First-principles data

Crystal; Space group; System; Theory; Remark; Calculated VBM–CBM gap [eV]; measured
tetragonal PdRb2H4; P4_2/mnm, No. 136; (100) facet, 11.6 Å film; HISS; -; 4.55; -
orthorhombic Ga4Y; Imma, No. 74; (100) facet, 8.8 Å film; HSE06; -; 0.00; -
tetragonal Rb2PoCl6; I4/m, No. 87; (101) facet, 17.9 Å film; HSE06; -; 4.34; -
CuNiCoTi; -; (110) film, about 8 Å thick, with Ag for the outermost Cu; r²SCAN; -; 0.00; -
TiHf2Mg3N6; -; (100) film, about 13 Å thick (on the ordered crystal's own axes), with Mn for the outermost Mg; r²SCAN; -; 0.00; -
tetragonal hafnium oxide; -; (101) facet, 14.6 Å film; GGA-PBEsol; -; 4.15; bulk HfO2 (P21/c): band gap = 5.9 eV
tetragonal FeTaZr2; P4mm, No. 99; (110) facet, 6.6 Å film; HSE06; -; 0.00; -
orthorhombic ZrSbSe; Immm, No. 71; (100) facet, 3.8 Å film; r²SCAN; -; 0.00; -
monoclinic VMoWSe6; Cm, No. 8; -; HSE06+D3(BJ); doubtful; 0.50; -
monoclinic Zn4AgNi; C2/m, No. 12; (100) facet, 12.9 Å film; r²SCAN; -; 0.00; -
Zn5Pd6Y; -; (010) film, about 12 Å thick ({110} on the underlying tetragonal axes); MS1; -; 0.00; -
orthorhombic SnCa2Te3; Immm, No. 71; (100) facet, 8.9 Å film; LDA; -; 0.96; -
tetragonal HfY2N3; I4/mmm, No. 139; -; r²SCAN; -; 0.00; -
orthorhombic CuZr2Si4; Cmcm, No. 63; (001) facet, 3.7 Å film; r²SCAN; -; 0.00; -
BaScAuS3; P21/m; (010) surface, 3.9 Å film; HISS; -; 4.07; -
Ni2AuSn4; R-3m; (11-20) surface, 6.3 Å film; r²SCAN; -; 0.00; -
orthorhombic GaSc3O; Pmmm, No. 47; -; HSE03; -; 0.00; -
tetragonal zircon BiVO4; I41/amd; (100) surface, 3.7 Å film; SG4; -; 3.35; -
Ta2La3N6; -; (101) film, about 12 Å thick, with V for the outermost Ta; GGA-PBEsol; -; 0.00; -
MgGa; P-6m2; (11-20) surface, 4.7 Å film; r2SCAN+SOC; -; 0.00; -
orthorhombic Fr2TeS2; Cmc2_1, No. 36; (110) facet, 19.2 Å film; r2SCAN+rVV10; -; 1.69; -
orthorhombic Ga2CuPd3; Ibam, No. 72; -; GGA-PBEsol; -; 0.00; -
tetragonal In2Ir2Sr; P4/nmm, No. 129; -; r²SCAN; -; 0.00; -
trigonal Ni8Co3Fe; P-31m, No. 162; (10-10) facet, 3.7 Å film; HSE06; -; 0.00; -
NaLiMnI3Br; P1; -; HSE06; -; 4.52; -
trigonal Al3NiCo; P3m1, No. 156; -; r²SCAN; -; 0.00; -
rhombohedral AuNiPd2; R-3m, No. 166; (10-10) facet, 7.9 Å film; HSE06; -; 0.00; -
Al2NiIr2Ru3; -; (110) film, about 8 Å thick (on the ordered crystal's own axes), with Cu for the outermost Al; HSE03; -; 0.00; -
tetragonal RuWTa4; P4/mmm, No. 123; (110) facet, 9.0 Å film; HSE06; -; 0.00; -
trigonal In2Cu2AgNi; P3m1, No. 156; (11-20) facet, 8.8 Å film; HISS; -; 0.00; -
trigonal IrLi2Br6; P-31m, No. 162; -; PBEsol+SOC; -; 0.00; -
monoclinic ordered In0.4Al0.6N; C2, No. 5; (100) facet, 14.6 Å film; GGA-PBEsol; -; 0.62; -